With rev-vdW-DF2, we obtain for NaLi₃O₂ (space group Pn-3m) a volume of 10.0 Å³ per atom.

With r²SCAN+rVV10, we obtain for YInF₆ (space group P-6) a volume of 12.4 Å³ per atom.

With DFT-r2SCAN, we obtain for La₂ON (space group P4/mmm) a volume of 17.8 Å³ per atom.

With r²SCAN+rVV10, we obtain for CdSiP₂ (space group I-42d) a volume of 21.1 Å³ per atom.

With DFT-r2SCAN, we obtain for MoIrPd₂ (space group P2/m) a volume of 14.8 Å³ per atom.

With DFT-r2SCAN, we obtain for U2Sn5Bi (space group Pmmm) a volume of 26.2 Å³ per atom.

With DFT-r2SCAN, we obtain for LaRh6Si4 (space group P-6m2) a volume of 14.8 Å³ per atom.

Calculations on Pb₅Cr₂V₂O₁₆ (space group C2) (NSP calculation) with r²SCAN+rVV10 yield a volume of 15.2 Å³ per atom.

Calculations on Rh₄Ga₃Sn₂ (space group R-3m) with DFT-PBEsol yield a volume of 15.9 Å³ per atom.

With DFT-r2SCAN, we obtain for KSbO3-type KBiO₃ a volume of 16.9 Å³ per atom.

With DFT-r2SCAN, we obtain for CoBe₃Al₂ (space group P4₃32) a volume of 10.3 Å³ per atom.

Calculations on LiBa₂P (space group P6₃/mmc) with BEEF-vdW yield a volume of 36.9 Å³ per atom.

With r²SCAN+rVV10, we obtain for NaLaSe2 (space group R-3m) a volume of 28.0 Å³ per atom.

Calculations on ZrCu2Zn (space group Fm-3m) with DFT-r2SCAN yield a volume of 14.6 Å³ per atom. As measured, ZrCu2Zn (Fm-3m) has a volume of 14.75 Å³/atom (diffraction).

Calculations on AcInSi (space group Imma) with DFT-r2SCAN yield a volume of 27.7 Å³ per atom.

With r²SCAN+rVV10, we obtain for AcPaO4 (space group R-3m) a volume of 14.8 Å³ per atom.

With r²SCAN+rVV10, we obtain for AgAl5Se8 (space group F-43m) a volume of 21.6 Å³ per atom.

Calculations on Mg3I5Cl (space group P31m) with r²SCAN+rVV10 yield a volume of 32.8 Å³ per atom.

Calculations on Au₄TiTe₄ (space group P-43m) with r²SCAN+rVV10 yield a volume of 27.4 Å³ per atom.

Calculations on Pd₂Pb₂Ge (space group I4/mmm) with r²SCAN+rVV10 yield a volume of 20.5 Å³ per atom.

With r²SCAN+rVV10, we obtain for SrGaGeH (space group P3m1) a volume of 18.9 Å³ per atom.

Calculations on KIrB (space group P6₃/mmc) with DFT-r2SCAN yield a volume of 19.1 Å³ per atom.

With r²SCAN+rVV10, we obtain for CsCu₂ScBr₆ (space group P-1) a volume of 30.1 Å³ per atom.

With r²SCAN+rVV10, we obtain for Cs2LiTbCl6 (space group Fm-3m) a volume of 28.1 Å³ per atom.

With DFT-r2SCAN, we obtain for Ba₂Pt₂BBr₂ (space group I4/mmm) a volume of 26.1 Å³ per atom.

Calculations on LiLa₂FeO₆ (space group R-3) with r²SCAN+U yield a volume of 11.3 Å³ per atom.

Calculations on LuCuGa₃ (space group Cmcm) with DFT-r2SCAN yield a volume of 17.1 Å³ per atom.

Calculations on NpGe₃ (space group P4/mmm) with DFT-r2SCAN yield a volume of 19.4 Å³ per atom.

With DFT-r2SCAN, we obtain for Na2S2O3 (space group Pnma) a volume of 16.5 Å³ per atom. Experiment gives Na2S2O3 (P21/c) a volume of 15.81 Å³/atom (diffraction).

Calculations on NiRhBiTe (space group P3m1) with DFT-r2SCAN yield a volume of 19.7 Å³ per atom.

With DFT-r2SCAN, we obtain for AcNiSi₂ (space group Cmcm) a volume of 19.4 Å³ per atom.

With DFT-r2SCAN, we obtain for Pt13Cu2Zn5 (space group P2/m) a volume of 14.4 Å³ per atom.